First-principles data

| Crystal | Space group | Case | experimental value | Method | Remark | Result |
|---|---|---|---|---|---|---|
| BaMg$_{2}$Pb$_{2}$ | P4/nmm, No. 129 | (001) in-plane biaxial strain of +1.5% | - | DFT-PBEsol | - | near-Fermi-level density of states (DOS, window half-width ≈ 0.2 eV) 0.292 states/eV per atom; E$_{strain}$ 2.234 meV atom⁻¹; average of the two in-plane principal stresses (tension taken as positive) 0.768 GPa |
| Ga$_{7}$N$_{3}$As$_{3}$Sb | R3m, No. 160 | - | - | MACE-MPA-0 (machine-learned potential) | - | atomic volume 19 A^3/atom |
| NbN | Fm-3m | - | - | DFT (r2SCAN) | - | near-Fermi-level density of states (DOS, window half-width ≈ 0.2 eV) 0.439 states/eV per atom; average Fermi velocity 8.767 10⁵ m/s |
| cubic Laves phase Au$_{2}$Bi | - | - | volume = 20.87 Å³/atom (diffraction) | DFT (LDA) | - | atomic volume 21 A^3/atom |
| ordered CoGe$_{0.25}$Si$_{0.75}$ | R3, No. 146 | under 3 GPa | - | PET-OMAD-S (machine-learned potential) | without LO-TO splitting | highest phonon wavenumber at q = 0 (without LO–TO splitting) 430 cm⁻¹ |
| 1T-HfS$_{2}$ | - | strained +2.25% in shear between [1$\bar{1}$00] and [11$\bar{2}$0] | - | PBE+D3(BJ) | - | lowest optical phonon frequency at Γ (imaginary shown as negative) 148.8 cm⁻¹ |
| NaLaHfTiO$_{6}$ | F$\bar{4}$3m, No. 216 | - | - | LAK | doubtful | directional harmonic mean hole mass ⟨1/m$_{h}$*⟩⁻¹ 1.431 mₑ |
| ordered Hg$_{0.5}$Zn$_{0.5}$Te | P3m1, No. 156 | - | - | PET-OMat-S (machine-learned potential) | - | ΔE$_{f}$ -0.3 eV/atom |
| ordered Sn$_{0.5}$Ge$_{0.5}$Te$_{2}$ | P$\bar{3}$m1, No. 164 | - | - | rVV10 | without LO-TO splitting | highest phonon wavenumber at q = 0 (without LO–TO splitting) 133 cm⁻¹ |
| Ba3IrMn2O9 | R3m | - | - | DFT-PBE | - | magnetic moment 0.1 μ_B/atom |
| TiNbGe$_{2}$Si$_{2}$ | F222, No. 22 | -2% [010] uniaxial strain | - | DFT-PBEsol | - | calculated energy gap 0.0 eV |
| Ni$_{4}$Sb$_{3}$S$_{5}$ | R3, No. 146 | - | - | MACE-MPA-0 (machine-learned potential) | without LO-TO splitting | highest phonon wavenumber at q = 0 (without LO–TO splitting) 311 cm⁻¹ |